Calculated properties

Calculations on a Nb_S center in BaMgS2O8 (R-3) (substitution level 1/8) with DSH yield a theoretical widest gap near the Fermi level of 5.872 eV, a theoretical gap between filled and empty levels of 2.452 eV, a net spin moment of the cell of 1 μB and a largest spin moment on one atom of 0.388 μB.
Calculations on a Cs_K center in K2H2FeOF5 (C2/c) (substitution level 1/8) with GGA-PBEsol yield a theoretical widest gap near the Fermi level of 1.253 eV and a theoretical gap between filled and empty levels of 1.253 eV.
With HISS, we obtain for an Al_Sn center in ZnSnGe2O7 (C2) (substitution level 1/4) a theoretical widest gap near the Fermi level of 4.389 eV, a theoretical gap between filled and empty levels of 0.534 eV, a net spin moment of the cell of 1 μB and a largest spin moment on one atom of 0.260 μB.
With MS2, we obtain for tritin tetroxide (Sn3O4) (Pbam) a theoretical widest gap near the Fermi level of 0.961 eV and a theoretical gap between filled and empty levels of 0.961 eV. Measurements on Sn3O4 (phase not stated) find an optical gap of 2.62 eV (hydrothermally grown microspheres).
Calculations on Zn substituting for Ga in GaAl3As2Sb2 (P-4m2) (1 in 4) with HSE06 yield a theoretical widest gap near the Fermi level of 1.346 eV and a theoretical gap between filled and empty levels of 0.000 eV.
Calculations on a Zn_Mg center in magnesium selenate (MgSeO4) (Pnma) (substitution level 1/8) with GGA-PBEsol yield a theoretical widest gap near the Fermi level of 3.210 eV and a theoretical gap between filled and empty levels of 3.210 eV.
With GGA-PBEsol, we obtain for a Ru_Si center in thortveitite-type yttrium pyrosilicate (16.7% Ru substitution) (remark: doubtful) a theoretical widest gap near the Fermi level of 2.124 eV.
Calculations on SrBiBS4 (P-1) with PBEsol+D3(BJ) yield a theoretical widest gap near the Fermi level of 1.734 eV and a theoretical gap between filled and empty levels of 1.734 eV.
Calculations on Cd substituting for Ni in NiTa2O6 (P42/mnm) (1 in 4) with HSE06 yield a theoretical widest gap near the Fermi level of 4.297 eV, a theoretical gap between filled and empty levels of 4.297 eV, a net spin moment of the cell of 6 μB and a largest spin moment on one atom of 1.743 μB.
Calculations on a neutral Ti_Ge center (5-fold site) in ordered Zr0.5Ti0.5GeO4 (Cm) (36 atoms/cell) with DD-r²SCANH yield a theoretical widest gap near the Fermi level of 5.621 eV and a theoretical gap between filled and empty levels of 5.621 eV.
With evGW0@PBEsol, we obtain for a Ge_Sn center in potassium lead tin selenide (K2PbSn2Se4) (C2/m) (substitution level 1/12) a theoretical widest gap near the Fermi level of 1.229 eV and a theoretical gap between filled and empty levels of 1.229 eV.
Calculations on a P_S center (site 7 of 7) in ordered SnPtS3.5Se0.5 (Pm) (substitution level 1/14) with rVV10 yield a theoretical widest gap near the Fermi level of 0.539 eV and a theoretical gap between filled and empty levels of 0.000 eV.
Calculations on Te substituting for Se (site 5 of 5) in HfPt2SSe5 (P3m1) (1 in 20) with HSEsol yield a theoretical widest gap near the Fermi level of 0.374 eV and a theoretical gap between filled and empty levels of 0.374 eV.
Calculations on an Al_Zn center (site 5 of 6) in Zn6STe5 (Pm) (substitution level 1/12) with HSE06 yield a theoretical widest gap near the Fermi level of 1.634 eV and a theoretical gap between filled and empty levels of 0.000 eV.
With HSE06, we obtain for magnesium phosphide (Mg5P8) (C2/m) a theoretical widest gap near the Fermi level of 1.160 eV and a theoretical gap between filled and empty levels of 1.160 eV.
With r²SCAN, we obtain for As substituting for P (site 1 of 2) in BaGe7P12 (R-3) (1 in 24) a theoretical widest gap near the Fermi level of 1.259 eV and a theoretical gap between filled and empty levels of 1.259 eV. In the lab, undoped BaGe7P12 (R-3) shows a band gap of 1.6 eV (powder, diffuse reflectance).